| compound | space group | system | method | remark | result | expt. |
|---|---|---|---|---|---|---|
| one-dimensional long-period superstructure PdCu3 | P4/mmm, No. 123 | - | r2SCAN meta-GGA | - | volume 12.4 Å³/atom | PdCu3 (P4mm): volume 12.61 Å³/atom (diffraction) |
| InBiPBr | - | isolated sheet, +4% biaxial strain in its plane | MS2 | doubtful | ionization energy 5.18 eV | - |
| In3Al4P5As2 | Cm | - | DFT (PBE) | - | formation energy -0.42 eV/atom | - |
| HfSnO4 | Cmmm, No. 65 | - | DFT (PBEsol) | doubtful: it includes the strain energy of another functional's geometry | formation energy -2.69 eV/atom | - |
| MoVS4 | P-6m2, No. 187 | -3.6% biaxial strain in the (0001) plane, other dimensions held | PBE+D3(BJ) | - | net magnetic moment 0.08 μB/atom | - |
| Ag3CuNi2Sn2 | Pm, No. 6 | +6.75% shear strain between [100] and [010] | DFT (PBEsol) | - | density of states within about 0.2 eV of the Fermi level 0.436 states/eV per atom; energy relative to the unstrained cell 3.466 meV/atom; shear stress 0.965 GPa | - |
| ReMoS2Te2 | P3m1, No. 156 | - | PET-OMat-S (machine-learned potential) | doubtful: it includes the strain energy of another functional's geometry | formation energy -0.28 eV/atom | - |
| NbTe4 | P4/mcc, No. 124 | - | DFT (PBEsol) | - | volume 28.6 Å³/atom | volume 28.88 Å³/atom (diffraction) |
| MnNiP | P-62m, No. 189 | +1.6% biaxial strain in the (0001) plane | PET-OMat-S (machine-learned potential) | - | volume 11.5 Å³/atom | - |
| NbMnSi | P-62m, No. 189 | - | SCAN | - | density of states within about 0.2 eV of the Fermi level 0.858 states/eV per atom; spin polarisation near the Fermi level -39.13 %; largest spin moment on one atom 2.669 μB | - |
| ordered Hg0.5Zn0.5Te | P3m1, No. 156 | P3m1 order with 17% unlike pairs | PET-MAD-S 1.6+D3(BJ) (machine-learned potential) | - | volume 31.3 Å³/atom | - |
| SnGeSi | P3m1, No. 156 | - | PBE+D3(BJ) | - | volume 26.0 Å³/atom | - |
| Ga2B2N3As | Pmm2 | at 4 GPa | r2SCAN+rVV10 | - | hole mass (harmonic mean over directions) 1.087 m_e | - |
| CaPbZr2O6 | Pmm2 | - | WC | doubtful: it includes the strain energy of another functional's geometry | formation energy -2.90 eV/atom | - |
| TiCoCu2 | P4mm, No. 99 | +1.5% biaxial strain in the (001) plane | DFT (PBE) | - | volume 12.9 Å³/atom | - |
| Zr2P3I3 | Pm, No. 6 | - | r2SCAN+D3(BJ) | - | formation energy -0.72 eV/atom | - |
| CsBiMo2O8 | P-3m1, No. 164 | - | DFT (PBEsol) | doubtful | hole mass (harmonic mean over directions) 1.894 m_e | - |
| AlCl3 | - | isolated sheet, +3% biaxial strain in its plane | PW91 | - | ionization energy 8.13 eV | - |
| ordered TiSi0.75Ge0.25 | P2/m, No. 10 | +1% biaxial strain in the (001) plane, other dimensions held | DFT (PBE) | - | mean distance to the nearest neighbour 2.632 Å; shortest distance from Ge to its first shell of neighbours 2.687 Å; longest distance from Ge to its first shell of neighbours 3.051 Å | - |
| InGaO3 | R-3, No. 148 | +1.6% biaxial strain in the (0001) plane, other dimensions held | DFT (PBEsol) | - | hole mass (harmonic mean over directions) 2.231 m_e; energy relative to the unstrained cell 7.748 meV/atom; mean in-plane stress, positive in tension 7.137 GPa | - |
| zinc-blende CdSe | - | at 4 GPa | Stillinger-Weber (force field) | without LO-TO splitting | highest zone-center phonon frequency 275 cm-1 | CdSe (zincblende, F-43m) at ambient pressure: zone-centre TO phonon 169 cm⁻¹ (300 K) |
| Nb4CN3 | P3m1 | P3m1 order with 12% unlike pairs | DFT (PBE) | - | calculated band gap 0.00 eV | - |
| ideal beta-cristobalite GeO2 | - | - | CHGNet 0.3.0+D3(BJ) (machine-learned potential) | - | volume 21.0 Å³/atom | GeO2 (P42/mnm): volume 9.21 Å³/atom (diffraction) |
| AsSbSeTe2 | Imm2, No. 44 | - | DFT (PBE) | - | density of states within about 0.2 eV of the Fermi level 0.618 states/eV per atom | - |
| Pd2Ni2GeSi3 | Pm | - | DFT (PBE) | doubtful: it includes the strain energy of another functional's geometry | formation energy -0.45 eV/atom | - |
| CoSi | F-43m, No. 216 | - | DFT (PBEsol) | - | formation energy 0.38 eV/atom | CoSi (FeSi type, P213): formation enthalpy -24 kcal/mol, or -0.52 eV/atom |
| zinc-blende AlAs | F-43m | - | DFT (PBEsol) | - | density 3.705 g/cm³; mean distance to the nearest neighbour 2.457 Å; lattice constant a 5.674 Å; mean distance from the Al site to its 4 nearest neighbours 2.457 Å | density 3.76 g/cm³ (zincblende, calculated from lattice parameter), a = 5.661 Å (zincblende, 298 K) |
| Nb2O5 | P21/m, No. 11 | -2.4% uniaxial strain along [100] | optB88-vdW | - | calculated smallest direct gap 2.835 eV | unstrained Nb2O5 (orthorhombic, Pbam): band gap 3.5 eV |
| NbReS4 | - | isolated sheet | r2SCAN meta-GGA | - | calculated smallest direct gap 1.632 eV | - |
| mullite-type Bi2Al4O9 | - | - | DFT (PBE) | - | mean electron effective mass 0.59 m_e | - |
| HfSi3C4 | R3m, No. 160 | - | GFN1-xTB (tight binding) | - | lowest optical phonon at the zone centre (negative if imaginary) 67.89 cm⁻¹ | - |
| Ca2Mg2OF6 | Pmmn | -1% biaxial strain in the (001) plane | DFT (PBEsol) | doubtful | hole mass (harmonic mean over directions) 8.236 m_e | - |